DFT results

## Cd2Mg3S3Se2 (No. 160)
DFT (r2SCAN) results
volume: 25.1 Å³ per atom

## CaZnGa6 (P4/mmm)
hybrid DFT (HSE06) results
volume: 19.3 Å³ per atom

## gallium aluminum antimonide (Ga2Al3Sb5) (No. 5)
BEEF-vdW results
volume: 30.5 Å³ per atom

## Al3GaP2Sb2 (No. 160)
r2SCANh results
volume: 24.6 Å³ per atom

## WO3 (P4/nmm), -3.6% biaxial strain in the (100) plane
PET-OMAD-S (machine-learned potential) results
remark: doubtful: the cell's symmetry or starting geometry may have kept it from a lower structure
volume: 13.5 Å³ per atom
expt.: unstrained WO3 (P4/nmm): volume 13.83 Å³/atom (diffraction)

## intermetallic IrIn6 (No. 123), 4 GPa
DFT (LDA) results
volume: 21.8 Å³ per atom

## copper platinum germanide (CuPt7Ge2) (No. 8)
SevenNet-0 (machine-learned potential) results
volume: 16.5 Å³ per atom

## MgHfP2 (R-3m)
r2SCAN+SOC results
volume: 18.7 Å³ per atom

## AsNbPTa (No. 25)
SevenNet-l3i5 (machine-learned potential) results
volume: 17.0 Å³ per atom

## Ag2CdSe2SiTe2 (No. 5)
SevenNet-0+D3(BJ) (machine-learned potential) results
volume: 27.6 Å³ per atom

## RhAsSe (Pca21)
N12 results
volume: 17.2 Å³ per atom

## Na2LiTaS4 (P-42m)
DFT (r2SCAN) results
volume: 36.1 Å³ per atom

## manganese iron selenide (MnFeSe2) (No. 115)
r2SCAN+rVV10 results
volume: 18.6 Å³ per atom

## intermetallic NbPt2 (No. 139)
HISS+SOC results
volume: 15.9 Å³ per atom
expt.: NbPt2 (Immm): volume 15.60 Å³/atom (diffraction)

## La2Mn2O3Te2 (No. 139)
DFT (r2SCAN) results
volume: 20.1 Å³ per atom

## BS3Sc4 (No. 65)
DFT (r2SCAN) results
volume: 17.2 Å³ per atom